Computed values

When 1T-HfSe2 ((0001) in-plane biaxial strain of -2.4%) is calculated with r2SCAN+D3(BJ) (remark: doubtful), the κph ∥ c at 300 K is 1.877 W m⁻¹ K⁻¹.

We ran DFT (PBEsol) on Ag2HgSiS4 [#121] (remark: doubtful: two programs disagree under PBEsol) and found that its κph ∥ c at 300 K is 0.565 W m⁻¹ K⁻¹.

When Hf2SiS6 [#162] is calculated with r2SCAN+D3(BJ) (remark: doubtful: two programs disagree under rev-vdW-DF2), the κph ∥ c at 300 K is 1.768 W m⁻¹ K⁻¹.

When HgAlPSe [R3m] is calculated with DFT (PBEsol) (remark: doubtful: two programs disagree under PBEsol), the κph ∥ c at 300 K is 1.923 W m⁻¹ K⁻¹ and the lattice thermal conductivity (κxx + κyy + κzz)/3 at 300 K with one isotope per element is 3.058 W m⁻¹ K⁻¹.

We ran r2SCAN meta-GGA on In6PAs3Sb2 [#156] (remark: doubtful; metallic, and in good metals electrons carry most of the heat; the lattice part leaves out scattering by electrons, so may be too high) and found that its κph ∥ c at 300 K is 8.843 W m⁻¹ K⁻¹.

We ran r2SCAN meta-GGA on Al2CO [#166] (remark: doubtful) and found that its κph ∥ c at 300 K is 14.08 W m⁻¹ K⁻¹.

When Cd2MgSeTe2 [#156] is calculated with r2SCAN meta-GGA (remark: doubtful), the κph ∥ c at 300 K is 4.061 W m⁻¹ K⁻¹.

When ordered Cd0.8Hg0.2S [#160] is calculated with r2SCAN meta-GGA (remark: doubtful: two programs disagree under PBEsol), the κph ∥ c at 300 K is 1.501 W m⁻¹ K⁻¹.

When PtS2 [#186] is calculated with rVV10 (remark: doubtful: two programs disagree under rVV10), the κph ∥ c at 300 K is 3.504 W m⁻¹ K⁻¹. In the lab, PtS2 (P-3m1) shows a thermal conductivity of 85.6 W/(m K) (film, 4 nm, in the basal plane, 295 K, optothermal Raman).

We ran DFT (PBEsol) on ZrCuSiAs-type LaZnAsO [P4/nmm] (remark: doubtful: two programs disagree under PBEsol) and found that its κph ∥ c at 300 K is 3.335 W m⁻¹ K⁻¹.

We ran DFT (PBEsol) on AgGa3As2Se2 [#115] (remark: doubtful) and found that its κph ∥ c at 300 K is 1.508 W m⁻¹ K⁻¹.

We ran DFT (PBEsol) on ordered Hg0.25Zn0.75Se [#156] (remark: doubtful) and found that its κph ∥ c at 300 K is 1.186 W m⁻¹ K⁻¹.

When Ga2Al2BAs5 [R3m] is calculated with DFT (PBEsol) (remark: doubtful), the κph ∥ c at 300 K is 12.01 W m⁻¹ K⁻¹.

When InGaAl4P6 [#156] is calculated with r2SCAN meta-GGA (remark: doubtful), the κph ∥ c at 300 K is 16.91 W m⁻¹ K⁻¹.

When Mg3Ga2O6 [#160] is calculated with DFT (PBEsol) (remark: doubtful), the κph ∥ c at 300 K is 4.065 W m⁻¹ K⁻¹.

When ordered Zn0.5Cd0.5Te [#115] is calculated with DFT (PBEsol) (remark: doubtful: two programs disagree under PBEsol), the κph ∥ c at 300 K is 5.692 W m⁻¹ K⁻¹. In the lab, Zn0.5Cd0.5Te (alloy, F-43m) shows a thermal conductivity of 2.473 W/(m K) (295 K, photopyroelectric diffusivity and effusivity).

We ran DFT (PBEsol) on MgZn2Te3 [P3m1] (remark: doubtful) and found that its κph ∥ c at 300 K is 8.194 W m⁻¹ K⁻¹.

When ZnSiN2 [R-3m] (at 4 GPa) is calculated with DFT (PBEsol) (remark: doubtful), the κph ∥ c at 300 K is 7.050 W m⁻¹ K⁻¹.

When Zn2SiO4 [#121] is calculated with DFT (PBEsol) (remark: doubtful: two programs disagree under PBEsol), the κph ∥ c at 300 K is 23.36 W m⁻¹ K⁻¹.

When Al2BAs3 [#156] (at 4.5 GPa) is calculated with DFT (PBEsol) (remark: doubtful: two programs disagree under PBEsol), the κph ∥ c at 300 K is 23.02 W m⁻¹ K⁻¹.

When SnSi4C5 [P3m1] is calculated with r2SCAN meta-GGA (remark: doubtful), the κph ∥ c at 300 K is 58.25 W m⁻¹ K⁻¹.

We ran r2SCAN+D3(BJ) on MgI2 [#166] (remark: doubtful) and found that its κph ∥ c at 300 K is 0.574 W m⁻¹ K⁻¹.

We ran DFT (PBEsol) on LiPbNO [#160] (remark: doubtful: two programs disagree under PBEsol) and found that its κph ∥ c at 300 K is 5.609 W m⁻¹ K⁻¹.

When ScGaAlN3 [P-3m1] is calculated with DFT (PBEsol) (remark: doubtful), the κph ∥ c at 300 K is 5.409 W m⁻¹ K⁻¹.

We ran r2SCAN meta-GGA on Ga5AlPAs5 [#156] (remark: doubtful) and found that its κph ∥ c at 300 K is 24.88 W m⁻¹ K⁻¹.

When In2GaAl2Sb5 [#160] is calculated with DFT (PBEsol) (remark: doubtful: two programs disagree under PBEsol), the κph ∥ c at 300 K is 7.679 W m⁻¹ K⁻¹.

When 1T-ZrS2 [#164] is calculated with r2SCAN+D3(BJ) (remark: doubtful), the κph ∥ c at 300 K is 3.707 W m⁻¹ K⁻¹. In the lab, it shows a thermal conductivity of 2.22 W/(m K).

When ferroelectric LiTaO3 [#161] is calculated with DFT (PBEsol), the κph ∥ c at 300 K is 7.307 W m⁻¹ K⁻¹. In experiments on it, the thermal conductivity is 4.2 W/(m K) (single crystal).

When ordered HgS0.75Se0.25 [#160] is calculated with DFT (PBEsol) (remark: doubtful; metallic, and in good metals electrons carry most of the heat; the lattice part leaves out scattering by electrons, so may be too high), the κph ∥ c at 300 K is 0.829 W m⁻¹ K⁻¹.

When 2H-SnS2 ((0001) in-plane biaxial strain of -4.5%) is calculated with r2SCAN+D3(BJ) (remark: doubtful: two programs disagree under rev-vdW-DF2), the κph ∥ c at 300 K is 1.366 W m⁻¹ K⁻¹. In the lab, SnS2 (P-3m1) shows a thermal conductivity of 3.45 W/(m K) (nanostructure, 16 nm, in the basal plane, 295 K, microfabricated thermoelectric measurement platform).

We ran r2SCAN meta-GGA on ordered In0.5Ga0.5As [#156] (remark: doubtful) and found that its κph ∥ c at 300 K is 10.73 W m⁻¹ K⁻¹. Measurements on In0.5Ga0.5As (alloy, F-43m) find a thermal conductivity of 0.05 W/(cm K) (polycrystal, lattice part, minimum of the alloy series).

We ran DFT (PBEsol) on Mg2CdZnS4 [#160] (remark: doubtful) and found that its κph ∥ c at 300 K is 1.253 W m⁻¹ K⁻¹.